First-principles data

Crystal; Space group; System; Method; Remark; Result; experiment
beta-Nb2N; P-31m; (10-11) surface; PBEsol; -; surface energy 2.89 J/m²; -
Ti2Si(101) surface; I4/mcm, #140; -; PBEsol; -; work function 3.67 eV; -
Ca2Au3Ga2(041) surface; Cmcm, #63; -; r²SCAN; -; work function 3.29 eV; -
SnAsTe3; R3m, #160; -; optB88-vdW; -; volume 30.5 Å³ per atom; -
ordered Mg0.5Cd0.5Te; R3m, #160; temperature: 300; Boltzmann equation in PET-MAD, on a structure that the potential relaxed and DFT didn't; -; "mean lattice thermal conductivity at 300 K by the Boltzmann equation in a learned potential 6.38 W/(m K); lattice thermal conductivity in its best direction at 300 K by the Boltzmann equation in a learned potential 6.67 W/(m K); lattice thermal conductivity in its worst direction at 300 K by the Boltzmann equation in a learned potential 5.81 W/(m K); ratio of the best direction's lattice thermal conductivity to the worst's at 300 K by the Boltzmann equation in a learned potential 1.15; mean lattice thermal conductivity with one isotope of each element at 300 K by the Boltzmann equation in a learned potential 6.54 W/(m K); mean width of the phonons, as a share of their frequency, at 300 K by the Boltzmann equation in a learned potential 1.28 %"; -
Sc2SnTe4; C2/m; -; r²SCAN+rVV10; -; "shear modulus 25 GPa; Young's modulus 60 GPa"; -
IrO3; R-3c, #167; -; Ziman's formula (on r²SCAN's electron-phonon coupling, with PBEsol's spin-orbit correction); -; rise of the phonon-limited resistivity with temperature at 300 K in r2SCAN, with any correction for spin-orbit coupling 0.484 % per K; -
Na2MgSnTe4; I-42m, #121; -; r²SCAN+rVV10 with independent particles and G0W0's gap, where absorption reaches 1 per μm; by direct transitions alone, 0.84 eV above the indirect gap; photon energy at which absorption reaches 1 per μm 2.51 eV; -
Li2ZnSnS4; Pmn21, #31; -; DD-RSH-CAM with spin-orbit coupling; -; calculated excess of the least direct gap over the band gap by DD-RSH-CAM 0.00 eV; -
sulvanite-type Cu3VTe4; P-43m, #215; temperature: 300, mass of: V, mass: 180.9; Boltzmann equation in r²SCAN, with V's mass set to 180.9; -; "share of the lattice thermal conductivity that is tunnelling between modes at 300 K by the Boltzmann equation in r2SCAN, with one element's mass changed 0.82 %; share of the heat-carrying phonons' scattering that is by four-phonon collisions at 300 K by the Boltzmann equation in r2SCAN, with one element's mass changed 9.3 %; free path beyond which half of the heat is carried at 300 K by the Boltzmann equation in r2SCAN, with one element's mass changed 98.8 nm; lattice thermal conductivity along a at 300 K by the Boltzmann equation in r2SCAN, with one element's mass changed 5.70 W/(m K); lattice thermal conductivity along b at 300 K by the Boltzmann equation in r2SCAN, with one element's mass changed 5.70 W/(m K); lattice thermal conductivity along c at 300 K by the Boltzmann equation in r2SCAN, with one element's mass changed 5.70 W/(m K)"; -
2H-CuAlO2; -; -; r²SCAN+U+rVV10; -; "density 5.16 g/cm³; energy above competing phases -44 meV/atom"; CuAlO2 (rhombohedral, R-3m): density 5.104 g/cm³ (X-ray)
SrAlGeF; P4/nmm, #129; -; Boltzmann equation in the hybrid HSE06; "without scattering by electrons; metallic, and in good metals electrons carry most of the heat; the lattice part leaves out scattering by electrons, so may be too high"; "ratio of the best direction's lattice thermal conductivity to the worst's at 300 K by the Boltzmann equation in HSE06 2.64; lattice thermal conductivity in its worst direction at 300 K by the Boltzmann equation in HSE06 2.66 W/(m K); mean lattice thermal conductivity at 300 K by the Boltzmann equation in HSE06 5.56 W/(m K); mean lattice thermal conductivity in HSE06 at 300 K in grains of 20 nm 2.91 W/(m K)"; -
NiAl2; Fm-3m, #225; -; r²SCAN; -; volume 14.9 Å³ per atom; -
LiYGe; P-62m; -; r²SCAN; -; formation energy -0.82 eV per atom; -
TiOF; P4/mmm, #123; -; rev-vdW-DF2; -; magnetic moment 0.00 μB per atom; -
ordered Hf0.75Zr0.25N; Pm-3m, #221; -; phonons alone in r²SCAN, at 300 K; -; mean free path of electrons at 300 K in r2SCAN 4.5 nm; -
Sn3WO6; C2/c, #15; -; r²SCAN+rVV10; -; "density 6.50 g/cm³; energy above competing phases 35 meV/atom; cohesive energy 5.39 eV/atom"; -
Hf2CuGa3(01-12) surface; P3m1, #156; -; r²SCAN; -; surface energy 1.57 J/m²; -
Ho2Co15Ni2; R-3m, #166; -; r²SCAN; -; "shear modulus 56 GPa; Young's modulus 150 GPa"; -
NiAuSn2; P-3m1; -; r²SCAN; -; "density 10.48 g/cm³; energy above competing phases -23 meV/atom; cohesive energy 3.85 eV/atom; states at Fermi level 0.47 per eV per atom"; -
Li5TaO5; C2/m, #12; -; HSE06; -; calculated band gap 5.40 eV; -
CrMnB3; Cmcm, #63; -; r²SCAN; -; "largest atomic moment 2.69 μB; magnetisation 0.00 T; size of the spin polarisation at Fermi level 0.00 %; lead of parallel spins over the best other order -44 meV per magnetic atom"; -
WAl; P4/nmm; -; the bands' velocities (r²SCAN, with PBEsol's spin-orbit correction); -; plasma energy in r2SCAN, with any correction for spin-orbit coupling 4.38 eV; -
CeFe4Al8; I4/mmm, #139; -; r²SCAN; -; formation energy -0.36 eV per atom; -
Ca2N; R-3m, #166; -; optB86b-vdW; -; "density 2.24 g/cm³; energy above competing phases -75 meV/atom; states at Fermi level 0.31 per eV per atom"; -
Y2ZrO5; Pnma, #62; -; DD-RSH-CAM with spin-orbit coupling; -; calculated band gap 6.75 eV; -
AlB2-type ScB2; P6/mmm; spin-orbit: if heavy; r²SCAN; -; "phonon-limited resistivity at 300 K along the best direction 8.37 μΩ cm; ratio of the highest to the lowest resistivity by direction 1.11; phonon-limited resistivity at 77 K by Ziman's formula in r2SCAN, with any correction for spin-orbit coupling 0.22 μΩ cm; rise of the phonon-limited resistivity with temperature at 300 K in r2SCAN, with any correction for spin-orbit coupling 0.556 % per K; Drude lifetime of the electrons at 300 K in r2SCAN, with any correction for spin-orbit coupling 18.2 fs; plasma energy in r2SCAN, with any correction for spin-orbit coupling 5.57 eV"; -
Cu2HgGeTe2Se2; C2, #5; temperature: 300, mass of: Ge, mass: 28.1; Boltzmann equation in r²SCAN+rVV10, with Ge's mass set to 28.1; -; "mean width of the phonons, as a share of their frequency, at 300 K by the Boltzmann equation in r2SCAN, with one element's mass changed 3.03 %; share of the lattice thermal conductivity that is tunnelling between modes at 300 K by the Boltzmann equation in r2SCAN, with one element's mass changed 4.53 %; share of the heat-carrying phonons' scattering that is by four-phonon collisions at 300 K by the Boltzmann equation in r2SCAN, with one element's mass changed 23.1 %; free path beyond which half of the heat is carried at 300 K by the Boltzmann equation in r2SCAN, with one element's mass changed 62.2 nm"; -
Ti2Co3Sn2; R3m, #160; j: 0.1, double counting: fixed, bands: r2scan, kelvin: 600, wavelength: 5000; r²SCAN+DMFT at 600 K with J = 0.1 eV and a fixed double counting; -; "paramagnet's gap in DMFT's optics 0.0 eV; reflectance at 5000 nm by DMFT 61 %; absorption coefficient at 5000 nm by DMFT 9.7 per μm; weight of the conductivity under 0.5 eV by DMFT, as a share of the bands' 94 %; solar absorptance of a metal's flat surface by DMFT 45.7 %; daylight transmittance of a metal's 10 nm film by DMFT 18 %"; -
Sc6InS3(10-2) surface; P21/m, #11; -; r²SCAN; -; work function 3.61 eV; -
GdCuW2O8; P-1; -; r²SCAN+U; -; volume 12.6 Å³ per atom; volume 12.63 Å³/atom (diffraction)
SrAl2Se4; Cccm, #66; -; r²SCAN+rVV10; -; magnetic moment 0.00 μB per atom; -